Calculated properties

MoYO₃ (Pnma) by r2SCAN+U → computed lowest direct bandgap 3.16 eV, computed band gap in the presence of spin-orbit coupling 3.16 eV
CaTa2O6 (Pnma) by HSE06 → computed lowest direct bandgap 5.12 eV, computed band gap in the presence of spin-orbit coupling 5.10 eV; vs observed: CaTa2O6 (phase not stated): band gap 4.0 eV
BeRb₂O₂ (P2₁/c) by HSE06 → computed lowest direct bandgap 4.04 eV, computed band gap in the presence of spin-orbit coupling 4.00 eV
WSi2O7 (P4212) by HSE06 → computed lowest direct bandgap 4.90 eV
KSiTe₂ (Fmm2) by HSE06 → computed lowest direct bandgap 2.25 eV, computed band gap in the presence of spin-orbit coupling 1.99 eV
CuGa2O2(PO4) (C2) by HSE06 → computed lowest direct bandgap 3.59 eV, computed band gap in the presence of spin-orbit coupling 3.33 eV, mass density 3.79 g/cm³, energy above the convex hull of competing phases 74 meV/atom
MgLi₂B₄C₄ (P2₁/m) by HSE06 → computed lowest direct bandgap 1.38 eV
AgYBaSe₃ (Cmcm) by HSE06 → computed lowest direct bandgap 2.40 eV
half-Heusler FeTaSb (F4̄3m) by r2SCAN → computed lowest direct bandgap 1.72 eV
AlYCaGeO₆ (Ibca) by HSE06 → computed lowest direct bandgap 5.45 eV, computed band gap in the presence of spin-orbit coupling 5.43 eV
Y2Be2FeSi2O10 (P21/c) by HSE06 → computed lowest direct bandgap 4.07 eV, mass density 4.40 g/cm³, energy above the convex hull of competing phases -23 meV/atom; vs observed: density 4.44 g/cm³ (gadolinite, calculated from X-ray cell)
MgAlSbTe (Pmn21) by HSE06 → computed lowest direct bandgap 2.33 eV, computed band gap in the presence of spin-orbit coupling 2.16 eV
Li4Ta7TeO22 (R-3) by r2SCANh → computed lowest direct bandgap 2.93 eV, computed band gap in the presence of spin-orbit coupling 2.64 eV, mass density 7.21 g/cm³, energy above the convex hull of competing phases 45 meV/atom
Y2Si2O7 (Pcca) by PBEsol → computed lowest direct bandgap 4.96 eV
wurtzite-derived MoZn₃N₄ by HSE06 → computed lowest direct bandgap 3.68 eV, computed band gap in the presence of spin-orbit coupling 3.39 eV, mass density 5.93 g/cm³, energy above the convex hull of competing phases -69 meV/atom
Cd2ZnSe2S (Cmc21) by HSE06+D3 → computed lowest direct bandgap 2.09 eV, computed band gap in the presence of spin-orbit coupling 2.00 eV, mass density 5.41 g/cm³, energy above the convex hull of competing phases 21 meV/atom
zinc-blende Ge₀.₅Si₀.₅ (F4̄3m) by HSE06 → computed lowest direct bandgap 2.55 eV, computed band gap in the presence of spin-orbit coupling 1.03 eV; vs observed: Ge0.5Si0.5 (alloy, amorphous): optical gap 1.45 eV (film, hydrogenated a-Si,Ge:H, about 50 at.% Ge, glow discharge, Tauc plot)
Cu3Nb7O19 (P63/m) by HSE06 → computed lowest direct bandgap 1.87 eV, computed band gap in the presence of spin-orbit coupling 1.69 eV
vanadyl molybdate (Pnma) by HSE06 → computed lowest direct bandgap 2.08 eV; vs observed: VMoO5 (P4/n): band gap 1.6 eV (photoacoustic spectroscopy)
tellurium trioxide (Im3̄) by HSE06 → computed lowest direct bandgap 2.81 eV, computed band gap in the presence of spin-orbit coupling 2.77 eV; vs observed: TeO3 (VF3-type rhombohedral (phase I, beta-TeO3), R-3c): band gap 3.25 eV (powder)
SiOS₃ (P1) by HSE06 → computed lowest direct bandgap 4.00 eV
MoTeSe (P6₃mc) by HSE06 → computed lowest direct bandgap 1.63 eV, computed band gap in the presence of spin-orbit coupling 1.12 eV
Mg2GeO4 (Fd-3m) by HSE06 → computed lowest direct bandgap 5.22 eV; vs observed: Mg2GeO4 (spinel, Fd-3m): optical gap 5.1 eV (film, spectroscopic ellipsometry)
Cu₂SrGeSe₄ (P3₁21) by HSE06 → computed lowest direct bandgap 1.61 eV, computed band gap in the presence of spin-orbit coupling 1.54 eV
MgAg₂GeO₄ (I4̄) by HSE06 → computed lowest direct bandgap 2.19 eV
CsK3Sn2Cl8 (P1) by HSE06 → computed lowest direct bandgap 4.44 eV, computed band gap in the presence of spin-orbit coupling 4.34 eV
Li7Ga9S16 (P1) by HSE06 → computed lowest direct bandgap 2.69 eV, computed band gap in the presence of spin-orbit coupling 2.36 eV
TaBiLi₂O₆ (R3) by HSE06 → computed lowest direct bandgap 3.28 eV, computed band gap in the presence of spin-orbit coupling 3.14 eV
Al₂MgSe₄ (R3̄m) by r2SCANh → computed lowest direct bandgap 2.29 eV, computed band gap in the presence of spin-orbit coupling 2.16 eV, mass density 3.81 g/cm³, energy above the convex hull of competing phases 29 meV/atom
Ta2O5 (I4/mmm) by HSE06 → computed lowest direct bandgap 3.10 eV, computed band gap in the presence of spin-orbit coupling 2.60 eV; vs observed: Ta2O5 (Amm2): band gap 4.0 eV (powder, diffuse reflectance); Ta2O5 (phase not stated): band gap 4.0 eV (approximate)
copper(II) chloride (Pnnm) by HSE06 → computed lowest direct bandgap 2.90 eV
CaO₃ (P4̄2₁m) by HSE06 → computed lowest direct bandgap 4.84 eV